Calculated properties

| formula | space group | system | theory | remark | result | measured |
|---|---|---|---|---|---|---|
| ordered Cs0.5Rb0.5Cl0.5I0.5 | P4mm | ε_biax = -2.4% in the (001) plane | MACE-MPA-0 (machine-learned potential) | - | energy relative to the unstrained cell 4.321 meV/atom; mean in-plane stress, positive in tension -0.623 GPa | - |
| hafnon (HfSiO4) | - | - | optB88-vdW | - | hole mass (harmonic mean over directions) 2.323 m_e | - |
| W4S3Se5 | Cm | Cm order with 55% unlike pairs | PBE+D3(BJ) | - | theoretical band gap 0.8 eV | - |
| WS2 | - | two-dimensional (2D) nanosheet, in-plane uniaxial ε = +0.5%, ⊥ shortest lattice translation | DFT (PBE) | - | lowest optical phonon at the zone centre (negative if imaginary) 287.4 cm⁻¹ | - |
| ordered Hf0.5Zr0.5 | P-6m2 | under 4.5 GPa | DFT (PBE) | without LO-TO splitting | top optical phonon 144 cm-1 | - |
| ordered CsAl0.5Ga0.5S2 | C2 | ε_biax = +2.4% in the (001) plane | DFT (PBEsol) | - | mean electron mass 0.36 m_e | - |
| ordered Sn0.5Ge0.25Si0.25 | Pmm2 | - | DFT (PBE) | - | lattice constant a 4.285 Å; lattice constant b 4.346 Å; lattice constant c 6.191 Å; density 4.871 g/cm³; mean distance to the nearest neighbour 2.586 Å; shortest distance from Ge to its first shell of neighbours 2.517 Å | - |
| ordered Ge0.5Sn0.5HfC | P3m1 | - | DFT-LDA | - | energy of formation 0.2 eV/atom | - |
| GaAl2N3 | P3m1 | +1.5% (10-10) biaxial strain, out-of-plane dimension fixed | DFT (PBEsol) | - | energy relative to the unstrained cell 7.012 meV/atom; mean in-plane stress, positive in tension 6.904 GPa | - |
| ScTaO4 | P-4m2 | - | DFT (PBE) | - | volume 11 Å³/atom | - |
| wurtzite GaP | P63mc | +1.6% biaxial strain in the (10-10) plane, other dimensions held | GW (G0W0 from PBE) | - | theoretical band gap 1.9 eV | GaP (wurtzite, P63mc): band gap = 2.13 eV (nanostructure, 4 K) |
| ordered Ba0.5Sr0.5TiO3 | Imm2 | - | rigid-ion Morse (force field) | doubtful | volume 12 Å³/atom | - |